Calculated properties

When MnTi2Se4 [C2/m] (spins up-up-down) is calculated with LDA (VWN), the net moment is 0.2 μB/atom.
We ran r2SCAN+D3(BJ) on Cu3VO4 [P-3m1] and found that its volume is 12 Å³/atom.
We ran DFT (PBEsol) on ZnS [P3m1] (+1% biaxial strain in the (10-10) plane) and found that its volume is 19 Å³/atom. Experiment gives unstrained ZnS (8-layer polytype, P63mc) a volume of 19.71 Å³/atom (diffraction).
When cubic perovskite BaNbO3 is calculated with PBEsol+DMFT, the largest lasting moment of a d shell in the paramagnet is 0.209 μB, the largest instantaneous moment of a d shell is 1.488 μB and the mass enhancement of the quasiparticles is 1.252.
When Li9Zn2 [C2/m] is calculated with DFT (r2SCAN), the volume is 17 Å³/atom.
We ran DFT (LDA) on MnPt2Sb [I4/mmm] and found that its energy of formation is -0.1 eV/atom.
When CBr3F [Pnma] (at 1.5 GPa) is calculated with HSE06+D3(BJ), the volume is 23 Å³/atom.
When Ru3Cu [Pmm2] is calculated with DFT (PBEsol), the density of states within about 0.2 eV of the Fermi level is 1.194 states/eV per atom, the mean Fermi velocity is 2.913 10⁵ m/s, the shear modulus (Hill average) is 119.6 GPa, the Young's modulus (Hill average) is 316.2 GPa, the Poisson's ratio (Hill average) is 0.322 and the longitudinal speed of sound in a polycrystal is 6.227 km/s.
We ran PBEsol0 on AgCu7O4 [C2/m] and found that its theoretical smallest direct gap is 2.567 eV.
When NbV3Mo2Si2 [Pmm2] is calculated with DFT (r2SCAN), the volume is 14 Å³/atom.
When Ba2Ru4As3P [Amm2] is calculated with SevenNet-l3i5 (machine-learned potential), the lowest optical phonon at the zone centre (negative if imaginary) is 64.11 cm⁻¹.
We ran PET-OMat-S (machine-learned potential) on SrAg2Sn3 [P6/mmm] and found that its bulk modulus is 47 GPa.